NaVO2 (R-3m) (-1.5% biaxial strain in the (001) plane) was studied in SevenNet-l3i5+D3(BJ) (machine-learned potential) (remark: not the ground state), where its volume equals 10 Å³ per atom.
Within DFT (PBE), CsCu4As3 (P4/mmm) is found to have a volume of 21 Å³ per atom.
Within DFT (PBEsol), MoMn (Cmmm) (uniaxially strained by -0.5% along [100]) is found to have a volume of 13 Å³ per atom.
HfZrTi2O8 (C222) (-0.8% uniaxial strain along [001]) was studied in MACE-MPA-0 (machine-learned potential), where its volume equals 13 Å³ per atom.
Within EAM (force field), Fe₂Ni₃ (P3̄m1) is found to have a volume of 11 Å³ per atom.
Within revPBE, TiW2 (Cmmm) (+1.5% biaxial strain in the (001) plane) is found to have a volume of 17 Å³ per atom.
WMoN₂ (P3̄m1) (-1% (0001) biaxial strain) was studied in PET-OMat-S (machine-learned potential), where its volume equals 10 Å³ per atom.
Within PBE+D3(BJ), W₄S₅Se₃ (Cm) (ordering with Cm symmetry, 25% of pairs unlike) is found to have a volume of 18 Å³ per atom.
Within PET-MAD-S 1.6 (machine-learned potential), In₄GaN₅ (R3̄m) is found to have a volume of 12 Å³ per atom.
Within DFT (r2SCAN), HfSnO₄ (Cmmm) (pressure: 8 GPa) is found to have a volume of 12 Å³ per atom.
Fe₅Co₃ (C2/m) (+2.4% (001) biaxial strain) was studied in MEAM (force field), where its volume equals 12 Å³ per atom.
Within DFT (PBEsol), InGa₃Al₂N₆ (R3) (-3% (0001) biaxial strain) is found to have a volume of 11 Å³ per atom.
Pt₂GeSi (P2₁/m) (+1.5% (010) biaxial strain) was studied in DFT (PBE), where its volume equals 16 Å³ per atom.
Pb2ZrTiO6 (I4mm) was studied in SevenNet-0 (machine-learned potential), where its volume equals 14 Å³ per atom.
Within DFT (r2SCAN), YSc₄N₅ (Immm) (+0.8% (001) biaxial strain) is found to have a volume of 12 Å³ per atom.
Experimentally, TiCu (P4/mmm) has a volume of 14.08 Å³/atom (diffraction). TiCu (R3̄m) was studied in EAM (force field) (remark: doubtful: it relaxed to a cell whose proportions differ from the given one's by over 8%), where its volume equals 15 Å³ per atom.